Task: estimate the CHGNet 0.3.0 (machine-learned potential) result for double perovskite NaLa2TaO6 (+2.25% shear strain between [010] and [100]) (remark: without LO-TO splitting).
Answer: highest-frequency Γ mode without LO–TO splitting 648 cm-1

Q: What does PBEsol give for Tl2FBr [R-3m]?
A: The mh* (harmonic average over directions) is 0.306 m0, the Voigt–Reuss–Hill shear modulus is 7.66 GPa, the Young's modulus E in the Hill approximation is 21.14 GPa, the C11 is 38.92 GPa and the C12 is 24.83 GPa.

Task: estimate the HSE06 result for TiAl3-type Pd3In (+2.25% uniaxial strain along [110]).
Answer: calculated energy gap 0.00 eV

Q: What does r2SCAN give for Cd5HgSe4Te2 [P3m1] (+3% uniaxial strain along [11-20])?
A: The mean ε_trans is -1.103 %.

Q: What does r2SCAN give for Ta3Pd [Cmmm]?
A: The aggregate shear-wave velocity VS is 1.916 km/s and the θD from elastic constants is 249.5 K.

Q: What does BEEF-vdW give for HfNbC [Pmn2_1]?
A: The volume per atom is 15.3 Å3/atom.

Task: estimate the HSE06 result for ZrV3 [Fm-3m].
Answer: calculated energy gap 0.00 eV

In the lab, CdGeP2 (I-42d) shows a band gap of 1.8 eV.
Q: What does WC give for CdGeP2 chalcopyrite?
A: The calculated energy gap is 0.73 eV.

Task: estimate the PBEsol result for Hg2Pd3 [C2/m].
Answer: ρ 14.55 g/cm3, average nearest-neighbour interatomic distance 2.773 Å, cell length a 8.847 Å, length of lattice vector b 4.073 Å, lattice constant c 6.253 Å and conventional-cell β 133.1 degrees

Q: What does HSE06 give for Sn2Ge2STe3 [Pm]?
A: The calculated energy gap is 0.72 eV.

Task: estimate the GLLB-SC result for Sr3Al2As3P [C2] (+1.2% uniaxial strain along [100]).
Answer: calculated energy gap 2.55 eV

Q: What does SOGGA give for MnNi5 [Cmmm]?
A: The total magnetic moment per atom is 0.99 μB per atom.

Task: estimate the TM result for TaAu [P4/nmm].
Answer: electronic DOS in a window of about ±0.2 eV centered on the Fermi energy 1.007 states/eV per atom and mean Fermi velocity ⟨vF⟩ 2.897 10⁵ m/s

Q: What does HSE06 give for BeZn3Se4 [R3m]?
A: The formation enthalpy is -0.85 eV per atom.

Q: What does PET-OMAD-S (machine-learned potential) give for AlB3P2Sb2 [Cmm2]?
A: The Voigt–Reuss–Hill shear modulus is 54.36 GPa, the Young's modulus E in the Hill approximation is 138.5 GPa, the polycrystalline Poisson's ratio ν (Hill average) is 0.274, the empirically estimated Vickers hardness is 8.208 GPa, the polycrystalline P-wave velocity is 6.197 km/s and the aggregate shear-wave velocity VS is 3.458 km/s.

Task: estimate the PBEsol+SOC result for TiRh7 [Fm-3m].
Answer: electronic DOS in a window of about ±0.2 eV centered on the Fermi energy 0.894 states/eV per atom

Q: What does LDA give for Sr2AuP [R-3m] (remark: doubtful: it includes the strain energy of another functional's geometry)?
A: The formation enthalpy is -0.84 eV per atom.

Q: What does r2SCAN give for AlInSiS [Cc] (remark: doubtful)?
A: The mh* (harmonic average over directions) is 0.379 m0.

Task: estimate the LDA result for Cu7Al [Fm-3m].
Answer: electronic DOS in a window of about ±0.2 eV centered on the Fermi energy 0.264 states/eV per atom

Q: What does r2SCAN give for LaSeS [Cm] (remark: doubtful)?
A: The mh* (harmonic average over directions) is 0.610 m0.

Task: estimate the LDA result for PbSi2Ge3 [P3m1].
Answer: frequency of the lowest Γ-point optical mode (negative values denote imaginary frequencies) 27.35 cm-1

Task: estimate the PBEsol result for GeSi3 [Pmmn] (+3% biaxial strain in the (001) plane).
Answer: strain energy 17.35 meV atom⁻¹ and avg. in-plane stress (+ = tension) 4.265 GPa

Task: estimate the HISS+SOC result for NaLiSn2Cl6 [R3] (remark: without LO-TO splitting).
Answer: highest-frequency Γ mode without LO–TO splitting 286 cm-1

In the lab, unstrained Cu2O (Pn-3m) shows a volume of 12.96 Å³/atom (diffraction).
Task: estimate the optB88-vdW result for cuprite (Cu2O) (+0.75% uniaxial strain along [111]).
Answer: volume per atom 13.2 Å3/atom

Task: estimate the PBEsol result for Cd3GeN [Pm-3m].
Answer: volume per atom 18.7 Å3/atom

Task: estimate the LDA result for MgSc2Co2 [Immm] (at 1.5 GPa).
Answer: volume per atom 15.4 Å3/atom

Q: What does PBEsol give for ZrNbTiN3 [P6_322]?
A: The frequency of the lowest Γ-point optical mode (negative values denote imaginary frequencies) is 155.8 cm-1, the ρph(300 K) in the ab plane is 34.94 μΩ·cm, the phonon contribution to the c-axis resistivity at room temperature is 33.32 μΩ·cm, the electron-phonon coupling parameter is 0.550 and the conduction-electron mean free path at room temperature is 3.372 nm.

Task: estimate the r2SCAN result for K2Al2SeS3 [P1].
Answer: orientationally averaged electronic relative permittivity εr,∞ 3.026 and static refractive index n(0) averaged over directions 1.740

Q: What does HSE12 give for Ta3Au2 [I4/mmm]?
A: The electronic DOS in a window of about ±0.2 eV centered on the Fermi energy is 0.412 states/eV per atom.

Q: What does SevenNet-l3i5 (machine-learned potential) give for AlGaV2O8 [C2/m]?
A: The volume per atom is 11.7 Å3/atom.

Q: What does PET-OMAD-S (machine-learned potential) give for SrPd2As2 [I4/mmm] (remark: without LO-TO splitting)?
A: The highest-frequency Γ mode without LO–TO splitting is 211 cm-1.

Q: What does r2SCAN give for Ca2Zn3Si [R-3m]?
A: The frequency of the lowest Γ-point optical mode (negative values denote imaginary frequencies) is 100.9 cm-1.